Calculated properties

| formula | space group | case | experiment | method | remark | calculated band gap E_g [eV] |
|---|---|---|---|---|---|---|
| Ca10Ge16B6O51 | Pba2 | on the r2SCAN structure | - | r2SCANh | - | 4.72 |
| CuN3 | I41/a | - | band gap 4.17 eV | PBE0 | - | 4.10 |
| wurtzite magnesium telluride | P6_3mc, hexagonal | geometry: r2SCAN-rVV10 | band gap 3.49 eV (β, wurtzite, direct) | evGW0 | - | 4.30 |
| rock-salt ytterbium monosulfide | Fm-3m, cubic | - | band gap 1.0 eV (approximate value) | PBE0 | - | 1.74 |
| cubic zinc sulfide | - | - | band gap 3.8 eV (sphalerite, p-type) | HSE06 | - | 3.27 |
| VOCl (vanadium(III) oxychloride) | Pmmn, orthorhombic | - | optical gap 2.1 eV (roughly, at an unstated temperature, by optical absorption, on thin flakes) | optB88-vdW | - | 0.00 |
| Ca4PrO(BO3)3 (praseodymium calcium oxyborate) | Cm, monoclinic | - | - | r2SCAN0 | 4f levels left out | 7.17 |
| LuCd4O(BO3)3 | Cm, monoclinic | - | - | r2SCAN0 | - | 4.90 |
| orthorhombic germanium disulfide | Fdd2, orthorhombic | - | GeS2 (phase not stated): band gap 3.4 eV | r2SCAN | - | 2.73 |
| δ-NaAsSe2 | - | geometry: r2SCAN-rVV10 | NaAsSe2 (Pc): optical gap 1.87 eV (roughly, from a Tauc plot that assumes a direct gap, at room temperature, by diffuse reflectance, on a powder) | HISS | - | 1.81 |
| B2 thallium bromide | - | - | band gap 2.68 eV | r2SCAN | - | 2.33 |
| rhombohedral potassium iodate | R3m, rhombohedral | - | KIO3 (P1): optical gap 4.02 eV (single crystal, 298 K, optical absorption edge) | HSE06+D3 | - | 3.60 |
| α-Sn | Fd-3m | - | band gap 0.0 eV (α (gray tin), zero-gap) | HSE06 | - | 0.00 |
| chalcopyrite zinc silicon arsenide | - | - | band gap 1.7 eV | HSEsol | - | 1.67 |
| Ta2NiS5 (tantalum nickel sulfide) | Cmcm, orthorhombic | - | optical gap 0.27 eV (for direct transitions, at an unstated temperature, by infrared spectroscopy, on a single crystal) | HSE06, corrected for spin-orbit coupling | - | 0.56 |
| double perovskite barium magnesium tungstate | - | single point on the r2SCAN geometry | - | HSE06 | - | 4.33 |
| BaMnO3 | P63mc | on the r2SCAN+U structure | - | HSE06 | - | 3.90 |
| CsSnI3 (cesium tin iodide) | Pnma, orthorhombic | geometry: r2SCAN-rVV10 | - | G₀W₀@r2SCAN, plus r2SCAN's shift by spin-orbit coupling | it relaxed far from the starting structure | 1.22 |
| CrP4 (chromium tetraphosphide) | C2/c, monoclinic | - | - | PBE0 | - | 1.69 |
| TiBr2 (titanium dibromide) | P-3m1, trigonal | - | - | rev-vdW-DF2 | - | 0.00 |
| rhombohedral perovskite cesium germanium bromide | - | - | - | PBE0 | - | 2.87 |
| monoclinic nickel diphosphide | - | single point on the r2SCAN geometry | band gap 0.5 eV (monoclinic, polycrystal, thermal gap, extrapolated to 0 K, resistivity versus temperature) | HSE06 | - | 1.09 |
| TiS3 | P21/m | on the r2SCAN+rVV10 structure | band gap 1.3 eV | DD-RSH-CAM | - | 1.18 |
| TlTaS3 | Pnma, orthorhombic | single point on the r2SCAN geometry | band gap 0.78 eV (chain structure of edge-sharing double octahedra, powder, optical measurement) | an optimally tuned hybrid with spin-orbit coupling | - | 1.17 |
| AgBiP2S6 | P-1, triclinic | - | band gap 1.7 eV (powder, 295 K, diffuse reflectance) | vdW-DF2 | - | 1.10 |
| rock-salt vanadium monoxide | - | geometry optimized at the r²SCAN+U level | - | CAM-B3LYP | - | 6.82 |
| normal spinel magnesium aluminate | - | - | - | r2SCAN0 | - | 8.64 |
| LiYbW2O8 | P2/c, monoclinic | - | - | HSE06+D3 | - | 4.71 |
| calcite-type iron borate | R-3c, rhombohedral | - | - | r2SCAN0 | - | 5.19 |
| CsCu2I3 | Cmcm | - | - | PBE0 | - | 4.16 |
| PdSe | P42/mbc | on the r2SCAN structure | PdSe (P42/m): band gap 0.2 eV (thermal gap) | CAM-B3LYP | - | 3.33 |
| MnBr2 (manganese(II) bromide) | P-3m1, trigonal | - | MnBr2 (P-3m1): band gap 5.1 eV (film, 2 layers, 1.7 K, scanning tunnelling spectroscopy) | PBE0 | - | 5.48 |